Simulation summary

formula & space group & case & method & remark & result & experiment \\
\hline
inverse perovskite Sc3AlN & - & - & phonons alone in r2SCAN, at 300 K & - & r2SCAN electron mean free path at 300 K, including any spin-orbit correction 8.8 nm; resistivity due to electron-phonon scattering at 300 K 22.53 μΩ cm & Sc3AlN (Pm-3m): resistivity 41.2 μΩ cm (single crystal, film, 295 K) \\
RbTaS5 & P21/c & - & r2SCANh & without LO-TO splitting & highest Γ-point phonon frequency 534 1/cm & - \\
Cd3ZnSe4 & I-42m & - & HSE06 & - & volume per atom 27.4 Å3/atom & - \\
GaAlSb2 & R3m & - & Meep, on r2SCAN with the gap of HSE06 & - & efficiency of one zone of a flat lens at a wavelength of 532 nm 11.7 % & - \\
MgFeVMo3O14 & P21 & - & r2SCAN+U & without LO-TO splitting & highest Γ-point phonon frequency 1033 1/cm & - \\
Ag2InGaO4 & C2/m & - & r2SCANh & - & calculated band gap E_g 1.63 eV & - \\
NdIr2Si2 & P4/nmm & - & r2SCAN & - & shear modulus 73 GPa; Young's modulus (Y) 194 GPa & - \\
Ba3OsO7 & P4/mbm & - & r2SCAN & - & crystal density 6.79 g/cm^3; E_compound − E_competing phases 33 meV per atom; atomization energy per atom 5.33 eV per atom & - \\
PrNdSb & I4/mmm & - & r2SCAN & - & intermediate principal plasma energy normalized to the largest 1; solar absorptance of a flat surface 53 %; daylight transmittance at a film thickness of 200 nm 0.00 %; −Re(ε)/Im(ε) at a wavelength of 555 nm 0.00; optical reflectivity at a wavelength of 555 nm 42 %; ΔR between polarizations at 555 nm 5 points & - \\
Zr3NiC & Cmcm & (010) surface, spin-unpolarized & r2SCAN & - & E_surf 2.00 J m-2 & - \\
tetradymite-type Bi2Te2Se & R-3m & - & phonons at Γ and the response to a field (r2SCAN+D4) & - & static dielectric constant used in AMSET 60.2; effective energy of the polar optical phonons 18 meV & - \\
Ag2ZnO4 & I41/amd & - & r2SCAN+U & - & crystal density 6.25 g/cm^3; E_compound − E_competing phases 99 meV per atom & - \\
ScNbGaC & P63mc & - & r2SCAN & - & ΔH_f -0.68 eV per atom & - \\
POBr3 & Pnma & (001) surface & r2SCAN+rVV10 & - & E_surf 0.15 J m-2 & - \\
Ge2Te3 & C2/c & - & HSE06 & - & calculated direct band gap 1.58 eV & - \\
La4Bi3Te & I4/mmm & (100) surface & r2SCAN+rVV10 & - & electron work function 3.30 eV & - \\
Hf2Ge & I4/mcm & - & r2SCAN & - & crystal density 12.43 g/cm^3; E_compound − E_competing phases -54 meV per atom; atomization energy per atom 6.31 eV per atom; electronic DOS g(E_F) 0.37 per eV per atom & - \\
HfSe5 & Cmcm & - & r2SCAN, with independent particles & - & thin-film extinction coefficient (k) at λ = 365 nm 1.18; 365 nm refractive index (RI) of the film 2.29 & - \\
orthorhombic calcium titanate & Pnma & - & time-dependent r2SCAN & - & main EELS peak energy (TDDFT) 34.8 eV & - \\
TmSc2Bi & P4/mmm & - & r2SCAN & - & shear modulus 24 GPa; Young's modulus (Y) 64 GPa & - \\
KNd(SO4)2 & P-1 & - & r2SCAN+rVV10 & - & bulk modulus B 58 GPa & - \\
KBaBi2O6 & I-42m & start: PBEsol & G₀W₀@PBEsol & - & quasiparticle residue Z_F at the Fermi surface in G₀W₀ starting from PBEsol 0.66; Fermi-level band narrowing in one-shot GW starting from PBEsol -32 %; occupied quasiparticle bandwidth from one-shot GW on PBEsol 13.94 eV & - \\
Cs6RbS & C2/c & - & r2SCAN & - & maximum on-site magnetic moment 0.02 μ_B; magnetic polarization J 0.00 T; absolute spin polarisation at the Fermi level 0.00 % & - \\
TlMoO2(PO4) & Fddd & - & r2SCAN & - & bulk modulus B 46 GPa & - \\
monoclinic zinc diarsenide & - & start: r²SCAN & G₀W₀@r2SCAN & - & min. E_g^dir (G0W0, r2SCAN start) 1.04 eV; energy of the minimum direct gap above E_g in r²SCAN-based G₀W₀ 0.00 eV & band gap 1.05 eV (monoclinic, exciton optical spectroscopy) \\
PbGe3Te4 & R3m & - & r2SCAN+rVV10 & - & crystal density 6.46 g/cm^3; E_compound − E_competing phases 61 meV per atom; atomization energy per atom 3.28 eV per atom & - \\
Cs3BP2 & C2/c & - & Boltzmann equation in r2SCAN & - & r2SCAN BTE mode-averaged phonon linewidth normalized by frequency at 300 K 8.75 % & - \\
Hf4O & Cmce & (041) surface & r2SCAN & - & electron work function 3.90 eV & - \\
Tc2RuAl2B2 & Cmmm & spin-orbit: if heavy & r2SCAN with the coupling to phonons & - & r2SCAN electronic specific heat coefficient γ, including any spin-orbit correction 5.58 mJ/(mol K²) & - \\
MgIn8 & I4/mmm & - & rev-vdW-DF2 & - & ΔH_f -0.02 eV per atom & - \\
CaY2Te4 & P2/m & - & r2SCAN+rVV10 & - & crystal density 5.06 g/cm^3; E_compound − E_competing phases 13 meV per atom; atomization energy per atom 4.73 eV per atom & - \\
Mg2GaSbN4 & Pc & (230) surface & r2SCAN & - & E_surf 1.58 J m-2 & - \\